According to DFT (r2SCAN), LiAuS2 (C2/m, No. 12) has a volume of 19.4 Å³/atom. At the r²SCAN+rVV10 level, Mg2PCl (I-42d) shows a volume of 24.6 Å³/atom. At the r²SCAN+rVV10 level, Tl2MoO4 (P-1, No. 2) shows a volume of 18.2 Å³/atom. In the lab, Tl2MoO4 (P-3m1) shows a volume of 19.68 Å³/atom (350 K, diffraction). According to r²SCAN+rVV10, InTaOF4 (C2, No. 5) has a volume of 15.6 Å³/atom. According to DFT (r2SCAN), CuC6N4H8 (Fdd2, No. 43) has a volume of 10.1 Å³/atom. Measurements on it find a volume of 10.24 Å³/atom (296 K, diffraction). According to DFT (r2SCAN), Li2GeMoO6 (R3, No. 146) has a volume of 9.4 Å³/atom. According to rev-vdW-DF2, TlAsS4 (Pnc2) has a volume of 22.8 Å³/atom. At the DFT (r2SCAN) level, SrYCuAs2 (R3m) shows a volume of 23.4 Å³/atom. At the DFT (r2SCAN) level, Zn(NO3)2 (Pa-3, No. 205) shows a volume of 11.7 Å³/atom. According to r²SCAN+rVV10, Cs3AuTe2 (Ibam) has a volume of 51.7 Å³/atom. According to r²SCAN+rVV10, BrCl6 (P622, No. 177) has a volume of 34.2 Å³/atom. At the DFT (r2SCAN) level, CsInF2 (C2/c, No. 15) shows a volume of 24.6 Å³/atom. According to DFT (r2SCAN), LuPdAgSn (F-43m, No. 216) has a volume of 19.4 Å³/atom. At the r²SCAN+rVV10 level, S3O8 (P1, No. 1) shows a volume of 13.7 Å³/atom. According to DFT (r2SCAN), Tl2Sn (Cmcm) has a volume of 29.6 Å³/atom. At the r²SCAN+rVV10 level, Y3O4Br (Cmcm, No. 63) shows a volume of 17.1 Å³/atom.